Simulation summary

| Crystal | Symmetry | System | Functional | Result | measured |
|---|---|---|---|---|---|
| Ca3Ir4Al4 | No. 217 | - | r²SCAN | net spin moment 0.00 μ_B/atom | - |
| Cs2AuCl4 | No. 65 | - | r2SCAN+rVV10 | formation energy from the elements -1.57 eV/atom | - |
| PaZn3 | No. 194 | - | phonons alone in r2SCAN, at 300 K | electron MFP at 300 K from r²SCAN 2.8 nm | - |
| Si10N13 | No. 174 | - | r2SCAN+rVV10 with independent particles and HSE06's gap, at long wavelengths | static birefringence Δn (IPA) 0.007; zero-frequency IPA refractive index n(0) 2.01 | - |
| rhombohedral potassium iodate | No. 160 | - | HSE06 | static relative permittivity 9.1 | KIO3 (P1): static permittivity 16.85 (298 K, at 2 MHz) |
| chalcopyrite copper gallium disulfide | - | - | a calculation of effective masses (r2SCAN on HSE06+D3's structure, without spin-orbit coupling) | average hole effective mass 0.90 m_0; electron effective mass for density of states calculations 0.19 m_0; lightest principal electron mass 0.19 m_0; heaviest principal electron mass 0.21 m_0; vertical energy gap from the conduction band edge to the next band up 0.90 eV; density of states effective mass of holes m_dh 0.91 m_0 | hole mass 0.69 m_e (chalcopyrite), electron mass 0.13 m_e (phase-shift-difference) |
| MgCrMoO4 | P4122 | - | r2SCAN+U | ρ_calc 5.00 g/cm3; energy relative to competing phases 4 meV atom⁻¹ | - |
| tantalum(IV) selenide | No. 87 | - | a learned potential, which relaxed it where DFT didn't | MLIP-relaxed volume 23.93 Å³/atom; formation energy after relaxation with a machine-learned potential only -0.805 eV/atom; energy above hull after MLIP-only relaxation 147 meV atom⁻¹ | - |
| K2TaNbO6 | No. 6 | - | HSE06 | calculated band-gap energy 3.54 eV | KTa0.5Nb0.5O3 (alloy): band gap 3.6 eV |
| La4Ti3O12 | No. 148 | - | r2SCAN, of the electrons alone, at long wavelengths | index of refraction 2.345; birefringence Δn 0.151 | - |
| Ti2NbB4Cl2 | P-3m1 | - | r2SCAN+rVV10 | net spin moment 0.00 μ_B/atom | - |
| Ca2Pd3PtAs3 | No. 44 | - | PBEsol, fully quasi-harmonic | mean linear thermal expansion coefficient at 300 K (full QHA, PBEsol) 9.1 ×10⁻⁶ K⁻¹ | - |
| CaAc2O3Te | No. 12 | - | r²SCAN | r2SCAN high-frequency relative permittivity 4.98 | - |
| SrLu2Pd3 | No. 123 | - | r²SCAN | spectral width of the hyperbolic region 0.00 eV; CIELAB chroma 22; L* 81; colour coordinate a* 0.00; CIE b* 22; minimum ħω_p over polarizations 4.67 eV | - |
| KBeBO3 | No. 4 | - | r2SCAN+rVV10 | net spin moment 0.00 μ_B/atom | - |
| Na2HfCl6 | P212121 | - | r2SCAN+rVV10 | formation energy from the elements -2.19 eV/atom | Na2HfCl6 (phase not stated): formation enthalpy -1857 kJ/mol (298 K) |
| NaCl-type ytterbium(II) sulfide | - | - | r²SCAN | ρ_calc 7.94 g/cm3; energy relative to competing phases -513 meV atom⁻¹; cohesive energy (E_coh) 4.95 eV/atom | density 7.38 g/cm³, cohesive energy 199.4 kcal/mol (mass spectrometry) |
| LuGa2 | No. 74 | - | PBEsol | ξ_0 (clean limit) 2256 nm; λ_ep⟨(ħω)²⟩ 98 meV²; London magnetic penetration depth of the defect-free crystal 53 nm; logarithmic average phonon frequency ω_log 13.5 meV | - |
| rock-salt cobalt monoxide | - | - | HSE06 | formation energy from the elements -1.46 eV/atom | formation enthalpy -237.9 kJ/mol |
| Rb2CuSbCl6 | Fm-3m | - | r2SCAN+rVV10 | CBM effective mass 0.38 m_0 | - |
| LiCuZrS3 | P21/m | - | HSE06 | calculated band-gap energy 1.55 eV | - |
| Sc3AsS2 | No. 71 | - | r²SCAN | ρ_calc 4.06 g/cm3; energy relative to competing phases 6 meV atom⁻¹; Fermi-level density of states 0.48 per eV per atom | - |
| Cu2PdWTe4 | P-42m | temperature: 300, bands: hse06, carriers: electrons, doping: 19 | derived from HSE06 and from r2SCAN's bands fitted to HSE06's (with spin-orbit coupling) | calculated E_g^SOC 0.80 eV | - |
| CsZnAs | Cmce | - | r2SCAN+rVV10 | formation energy from the elements -0.57 eV/atom | - |
| NaCu2NbS4 | P-42m | - | HSE06 | calculated E_g (direct) 2.90 eV | - |
| RbBeP | No. 194 | - | r2SCAN+rVV10 | maximum Brillouin figure of merit n⁷p²/(ρv) 193 10⁻⁹ m² s/kg; dn_avg/dP 8.23 10⁻³ per GPa; maximum stress-optic coefficient 6.29 per TPa; highest AO figure of merit for longitudinal acoustic waves 2.69 10⁻¹⁵ s³/kg | - |
| CaNi4B | P6/mmm | - | r²SCAN | formation energy from the elements -0.28 eV/atom | - |
| 211 MAX phase Ta2AlC | - | - | r²SCAN | calculated band-gap energy 0.00 eV | band gap 0 eV (211 MAX phase, a metal, no gap) |
| Mg2PdSb | No. 216 | - | r²SCAN | ρ_calc 5.86 g/cm3; cohesive energy (E_coh) 2.74 eV/atom; Fermi-level density of states 0.594 per eV per atom | - |
| CaTi2S4 | No. 10 | - | r2SCAN+rVV10 | formation energy from the elements -1.84 eV/atom | - |
| Li2NiH4 | No. 64 | - | r²SCAN | formation energy from the elements -0.30 eV/atom | - |
| Mg2Zn2Mo5N9 | R3m | - | PBEsol, at 300 K with vibrations | PBEsol volume at 300 K including vibrational effects 10.06 Å³/atom | - |